Computed values

Compound & Symmetry & System & Theory & Remark & Volume [Å³/atom] & experimental value \\
\hline
F$_3$O$_4$PSn$_3$ & R3 & ε_[1$\bar{1}$00] = +1.6%, uniaxial & PBE & - & 19.0 & unstrained F3O4PSn3 (R3): volume = 17.34 Å³/atom (diffraction) \\
Hg7SeSTe5 & Cm, no. 8 & +0.75% biaxial strain parallel to (001) & PET-OMAD-S (machine-learned potential) & - & 32.5 & - \\
Cr$_2$Ge$_2$K$_2$O$_7$ & P1 & - & PBE+U & - & 17.5 & - \\
InPb$_2$ & I4/mmm & - & PBEsol & - & 28.6 & - \\
ordered PtGe$_{0.5}$Si$_{0.5}$ & Pm & - & PET-MAD-S 1.6 (machine-learned potential) & - & 15.8 & - \\
AgCuTi$_2$ & P4mm & -0.75% isotropic strain within the (001) plane & PET-OMat-S (machine-learned potential) & - & 15.7 & - \\
SiGe & R-3m & - & MACE-MPA-0 (machine-learned potential) & - & 21.7 & - \\
ordered Hf$_{0.6}$Zr$_{0.4}$N & Immm & +1% isotropic strain within the (100) plane & PBE & - & 12.0 & - \\
CeNi$_4$Zr & F$\bar{4}$3m & -3% isotropic strain within the (001) plane & PBEsol & - & 13.8 & - \\
Zr3HfO8 & Amm2 & +1.5% biaxial strain in the (001) plane & MACE-MPA-0+D3(BJ) (machine-learned potential) & - & 11.7 & - \\
CsI$_3$Sr & Cm & - & MACE-MPA-0 (machine-learned potential) & - & 54.8 & - \\
ordered GaP$_{0.5}$As$_{0.5}$ & Pmn2$_1$ & - & PET-OMat-S (machine-learned potential) & - & 22.3 & - \\
CdS$_2$Sn & R$\bar{3}$m & - & PET-OMat-S (machine-learned potential) & - & 23.0 & - \\
CSi$_3$ & R3m & under 5 GPa pressure & Tersoff (force field) & - & 13.9 & - \\
ordered W$_{0.625}$Mo$_{0.375}$ & P2 & - & PBE & - & 16.0 & - \\
NiRu & R$\bar{3}$m & - & PET-OMat-S (machine-learned potential) & - & 12.5 & - \\
LiRh & P$\bar{6}$m2 & - & PBEsol & - & 13.1 & - \\
Al$_5$As$_3$GaP$_3$ & P3m1 & -1% isotropic strain within the (0001) plane & GFN1-xTB (tight binding) & - & 21.4 & - \\
CdFe$_5$O$_8$ & F$\bar{4}$3m & - & PBE & - & 11.5 & - \\
BeLa$_3$PS$_4$ & P$\bar{4}$3m & +3.6% isotropic strain within the (111) plane & PET-OMAD-S (machine-learned potential) & - & 25.6 & - \\
IrNiSi$_4$ & R$\bar{3}$m & under 2 GPa pressure & PET-OMat-S (machine-learned potential) & - & 14.3 & - \\
C15 Co$_2$Hf & Fd$\bar{3}$m & ε_[001] = +2%, uniaxial & PBE & - & 13.7 & unstrained Co2Hf (Fd-3m): volume = 13.68 Å³/atom (diffraction) \\
RePt9 & P-6m2 & - & GFN1-xTB (tight binding) & doubtful: it relaxed to a cell whose proportions differ from the given one's by over 8% & 17.4 & - \\
ordered Zr$_{0.5}$Ti$_{0.5}$Se$_2$ & Pmmn & - & MACE-MPA-0 (machine-learned potential) & - & 30.2 & Zr0.5Ti0.5Se2 (P2/m): volume = 23.13 Å³/atom (diffraction) \\
Ta4GeC3 & P-43m & - & PBEsol & - & 15.9 & - \\
CSiSnTi & R3m & - & rev-vdW-DF2 & - & 16.6 & - \\
Pb2OFCl & Cmme & +1.6% biaxial strain in the (001) plane & MACE-MPA-0 (machine-learned potential) & - & 22.8 & unstrained Pb2OFCl (Cmme): volume = 20.61 Å³/atom (diffraction) \\
Cd2SeTe & P-4m2 & - & PBEsol & - & 31.1 & - \\
ordered Hf$_{0.5}$Zr$_{0.25}$Ti$_{0.25}$N & Cmmm & under 8 GPa pressure & PBE & - & 10.9 & - \\
Ge$_3$S$_2$Se & Immm & - & PBEsol & - & 19.8 & - \\
Co$_3$Cu$_2$Ni$_3$ & Pmm2 & -1% isotropic strain within the (100) plane & EAM (force field) & - & 11.1 & - \\
HfNb2CrC4 & R3m & - & r2SCAN & - & 11.0 & - \\